Simulation summary

Crystal  Symmetry  Case  Theory  Remark  Result  experiment
AgNb3O8  C2/c  -  r²SCAN  without LO-TO splitting  ω_max(Γ) 887 cm⁻¹  -
Nb3Rh2Pt  P4/mmm  -  SevenNet-0 (machine-learned potential)  -  polycrystalline shear modulus in the Voigt-Reuss-Hill approximation 44.90 GPa; polycrystalline Young's modulus (Hill) 126.4 GPa; elastic stiffness c11 244.2 GPa; elastic stiffness c12 203.6 GPa; elastic stiffness c13 214.6 GPa; elastic stiffness c33 352.3 GPa  -
Zn2Ba4Sb3P  Cm  -  PBE0-1/3  -  computed minimum direct band gap 2.106 eV  -
B2 CoGa  Pm-3m  +2% uniaxial strain along [001]  SG4  -  energy relative to the unstrained structure 1.127 meV/atom; longitudinal stress in uniaxial tension (+) or compression (−) 1.351 GPa  -
AgMgSr  P4/nmm  -  PET-OMAD-S (machine-learned potential)  -  wavenumber of the lowest-lying optical phonon at the Brillouin zone centre (negative if imaginary) 70.68 cm⁻¹  -
AlIn2ScN4  Amm2  -  r²SCAN  -  atomic volume 14 Å³/atom  -
AlGa3N3P  P3m1  -  GGA-PBEsol  -  wavenumber of the lowest-lying optical phonon at the Brillouin zone centre (negative if imaginary) 69.22 cm⁻¹  -
zirconium oxide  C2/m  -  HSE06+BSE  -  binding energy of the first direct exciton 0.969 eV; lowest bright exciton energy 5.278 eV; 589 nm refractive index with excitonic contributions included 2.085  ZrO2 (phase not stated): refractive index 2.2 (at 633 nm)
Nb3TiC2Sn2  P3m1  -  GGA-PBEsol  -  elastic stiffness c44 105.5 GPa; ν (Hill average) 0.284; polycrystalline longitudinal sound velocity 5.722 km/s; aggregate shear-wave velocity V_S 3.143 km/s; θ_D from the mean sound velocity 420.4 K  -
Al3Hg3S3IBr2  P31m  -  SOGGA  -  heat of formation -0.7 eV atom⁻¹  -
Mn2LaSb2  P-3m1  -  MACE-MPA-0 (machine-learned potential)  without LO-TO splitting  ω_max(Γ) 166 cm⁻¹  -
CsPdO6Br  P312  -  HSE  -  atomic volume 16 Å³/atom  -
Hf4CN3  P-3m1  -  HSE  doubtful: it includes the strain energy of another functional's geometry  heat of formation -1.5 eV atom⁻¹  -
Ga3AlBa2O8  P1  -  HSE  -  m_e* 0.40 m_0  -
A15 AuZr3  -  -  r2SCAN+D3(BJ)  -  atomic volume 21 Å³/atom  volume 20.64 Å³/atom (diffraction)
V4Co4SiGe3  P-43m  at 16 GPa  LDA  -  computed minimum direct band gap 1.030 eV  -